DFT results

| formula | symmetry | theory | bulk modulus [GPa] | experiment |
|---|---|---|---|---|
| ZrN | P6₃/mmc, no. 194 | DFT-PBEsol | 267 | ZrN (Fm-3m): bulk modulus 216 GPa (single crystal, from measured single-crystal elastic constants) |
| LiBa₄B₃N₆ | Im3̄m, no. 229 | r2SCAN+rVV10 | 71 | - |
| CuP2O6 | P2/c | r2SCAN+U+rVV10 | 46 | - |
| MgAl₂O₄ | Pnma, no. 62 | DFT-r2SCAN | 155 | bulk modulus 213 GPa (calcium ferrite type, equation-of-state fit, K' fixed to 4) |
| BaSiO3 | R-3m | DFT-r2SCAN | 149 | - |
| Li₁₂CH₁₆ | I4̄3m, no. 217 | DFT-r2SCAN | 22 | - |
| NaNi2Al2SbSi2O12 | P-1 | r2SCAN+U | 62 | - |
| KNa₂Sb | Fm3̄m, no. 225 | r2SCAN+rVV10 | 22 | - |
| ordered WTe₀.₅Se₁.₅ | R3m, no. 160 | r2SCAN+rVV10 | 47 | - |
| Nb₄Pt₄In₃Ga | P4̄3m, no. 215 | DFT-PBEsol | 170 | - |
| LaCo₂Si₂ | P2₁/c, no. 14 | DFT-r2SCAN | 129 | - |
| Mn₅RhIr₄Pd | P4/nmm, no. 129 | DFT-r2SCAN | 206 | - |
| CuTi₃₅N₃₆ | P4/mmm, no. 123 | DFT-r2SCAN | 294 | - |
| Sc₁₀MgZr₅Ru₁₀Ag₉ | I4, no. 79 | DFT-r2SCAN | 129 | - |
| Ag₂MgSiTe₄ | I4̄, no. 82 | r2SCAN+rVV10 | 46 | - |
| KBaPbF₅ | P3m1, no. 156 | r2SCAN+U | 37 | - |
| Rb2Ir3Ge2As | Cmcm | DFT-r2SCAN | 48 | - |
| diaspore (AlO(OH)) | Pnma | r2SCAN+rVV10 | 160 | bulk modulus 145.3 GPa (ultrasonics by Haussühl) |
| chalcopyrite AuInTe₂ | - | r2SCAN+rVV10 | 52 | - |
| HfTi2ZnGa6Al2 | P4/mmm | DFT-r2SCAN | 112 | - |
| CsNb₇W₂Si₁₈N₃₆ | P6̄m2, no. 187 | DFT-r2SCAN | 71 | - |
| NaCu₂Sn | R3̄m, no. 166 | r2SCAN+rVV10 | 26 | - |
| Mg4ZnO5 | P-1 | DFT-r2SCAN | 171 | - |
| CdAs₂O₆ | P321, no. 150 | r2SCAN+rVV10 | 189 | - |
| TaNb₂AuC₂S | R3m, no. 160 | DFT-r2SCAN | 196 | - |
| RbYHf₂O₆ | P2₁/c, no. 14 | DFT-r2SCAN | 105 | - |
| AgReO₄ | I4₁/a, no. 88 | DFT-r2SCAN | 48 | bulk modulus 31 GPa |
| Sr₃Rh₂O₉ | R3̄c, no. 167 | DFT-r2SCAN | 87 | - |
| Cs₃GdF₆ | Ia3̄, no. 206 | r2SCAN+rVV10 | 28 | - |
| FeRh₃ | Pm3̄m, no. 221 | DFT-r2SCAN | 245 | - |
| (NH₄)₄Rb₄NaCd₆InF₂₄ | P1̄, no. 2 | r2SCAN+rVV10 | 60 | - |
| CsCl-type RuSi | Pm3̄m, no. 221 | r2SCAN+rVV10 | 287 | - |